We ran LDA on CrTaGe in No. 189 and found that its calculated band gap Eg is 0.00 eV. When Ga2AgPd in No. 123 is calculated with GGA-PBEsol, the E_f is -0.28 eV per atom. We ran AK13 on Cd2Mn2SSe3 in P1 (+2.4% uniaxial strain along [001], other dimensions held) and found that its mh* (harmonic average over directions) is 1.026 m_e and its maximum atom-resolved spin moment is 4.515 μB. We ran r²SCAN on GaCd3Zr2 in No. 69 and found that its E_f is -0.21 eV per atom. When C6H8N2O2 in No. 14 is calculated with rVV10, the mh* (harmonic average over directions) is 2.863 m_e. We ran r²SCAN on Heusler-type Mn3Si (remark: doubtful: the run may have ended in a false, metastable or unconverged electronic or spin state) and found that its mean density of states in a window of roughly ±0.2 eV centred on EF is 0.438 states/eV per atom, its mean carrier speed at the Fermi energy is 2.918 10⁵ m/s, its spin polarisation near the Fermi level is -90.77 % and its maximum atom-resolved spin moment is 1.652 μB. In experiments on it, the ordered moment is 1.72 μB (single crystal, for Mn, single-crystal neutron diffraction). When Cu3Au-type InPt3 is calculated with LDA, the mean density of states in a window of roughly ±0.2 eV centred on EF is 0.734 states/eV per atom and the mean carrier speed at the Fermi energy is 4.035 10⁵ m/s. When YMnFeGe2 in I-4m2 (+0.75% biaxial strain in the (001) plane) is calculated with LDA, the calculated band gap Eg is 0.00 eV. When InLaS2 in No. 166 (at 1 GPa) is calculated with PET-OMAD-S (machine-learned potential), the volume per atom is 26.6 Å^3/atom. We ran HSE on Ba3SrMg2Si4O14 in Cm (+2% uniaxial strain along [010]) and found that its lattice constant a is 11.45 Å, its b is 11.85 Å, its c is 5.317 Å, its density ρ is 4.074 g/cm^3, its avg. NN distance rNN is 1.824 Å and its minimum distance from Ba to its nearest neighbors is 2.645 Å. We ran r²SCAN on SnCo2Mn in No. 225 (+3% uniaxial strain along [110], other dimensions held) and found that its σ (uniaxial, tension positive) is 8.381 GPa. When CI2Se4 in No. 33 (at 6 GPa) is calculated with LDA, the me* is 0.31 m_e. We ran r²SCAN-L on Pt10TiTa in No. 47 (remark: doubtful: it includes the strain energy of another functional's geometry) and found that its E_f is -0.55 eV per atom. When Al3Sc5C in No. 193 is calculated with r²SCAN, the mean density of states in a window of roughly ±0.4 eV centred on EF is 0.680 states/eV per atom. When galena (PbS) (+1% biaxial strain in the (110) plane) is calculated with AM05 (remark: without LO-TO splitting), the maximum zone-center phonon frequency (no LO-TO splitting) is 63 cm-1. Measurements on unstrained PbS (Fm-3m) find a highest zone-centre phonon of 65 cm⁻¹ (at 300 K). We ran r²SCAN on CuIr3Ti2Si4 in No. 115 (on the lattice of Zr2Ir3CuSi4) and found that its bulk modulus K is 151 GPa. We ran PBE0 on C8H10Se4 in No. 4 and found that its calculated band gap Eg is 3.10 eV. When CoCl3 in No. 148 is calculated with MS2 (remark: doubtful: it includes the strain energy of another functional's geometry), the ΔE relative to C2/m is 0.52 meV per atom. We ran GGA-PBEsol on AuRbTeSe2 in No. 15 (on the lattice of CsAuTeSe2) and found that its Hill shear modulus is 6.64 GPa, its modulus of elasticity (Hill average) is 16.73 GPa, its Hill-averaged Poisson ratio is 0.260, its longitudinal wave velocity of the polycrystalline aggregate is 1.860 km s⁻¹ and its transverse acoustic velocity vT in polycrystalline form is 1.059 km s⁻¹. We ran r²SCAN-L on NbAlF3 in Pm-3m and found that its calculated band gap Eg is 0.00 eV. When ordered W0.5Mo0.5CrC in No. 6 is calculated with r²SCAN, the bulk modulus K is 308 GPa. We ran r²SCAN+SOC on Sn3Cu2AuPd6 in No. 47 (-1.5% biaxial strain in the (010) plane) and found that its calculated band gap Eg is 0.00 eV. When joséite-B (Bi4Te2S) is calculated with LDA (remark: without LO-TO splitting), the maximum zone-center phonon frequency (no LO-TO splitting) is 197 cm-1. When C6H5I2N in No. 19 (+2% biaxial strain in the (010) plane) is calculated with CHGNet 0.3.0+D3(BJ) (machine-learned potential) (remark: doubtful: it relaxed to a cell whose proportions differ from the given one's by over 8%), the ΔE vs. the undeformed cell is 0.292 meV per atom and the average in-plane normal stress (+ tensile, − compressive) is 0.167 GPa. We ran MACE-MPA-0+D3(BJ) (machine-learned potential) on C7H10O5 in No. 1 and found that its volume per atom is 9.4 Å^3/atom. Experiment gives it a volume of 8.71 Å³/atom (100 K, diffraction). We ran r²SCAN+D3(BJ) on YRu2Cd3 in P6/mmm (at 15 GPa) and found that its mean density of states in a window of roughly ±0.2 eV centred on EF is 0.817 states/eV per atom. We ran HSE on ordered MnAl0.5Ga0.5Ge in No. 74 (spins alternating (110) planes) and found that its mean density of states in a window of roughly ±0.4 eV centred on EF is 0.311 states/eV per atom and its maximum atom-resolved spin moment is 3.572 μB. We ran SCAN on HfSb in No. 194 (remark: doubtful: it includes the strain energy of another functional's geometry) and found that its E_f is -0.46 eV per atom. We ran r²SCAN on CdAuF5 in P-1 (on the lattice of CaAuF5) and found that its transverse acoustic velocity vT in polycrystalline form is 1.500 km s⁻¹ and its Debye temperature (elastic) is 193.0 K. When Ba3Zn2Sn2Pb2 in Cm is calculated with MACE-MPA-0 (machine-learned potential), the volume per atom is 34.3 Å^3/atom. When InSb3S2Se2Te2 in Cm is calculated with r²SCAN+D3(BJ), the volume per atom is 28.0 Å^3/atom. When ordered Mg0.5Cd0.5Te in No. 115 is calculated with LMBJ, the mh* (harmonic average over directions) is 0.441 m_e.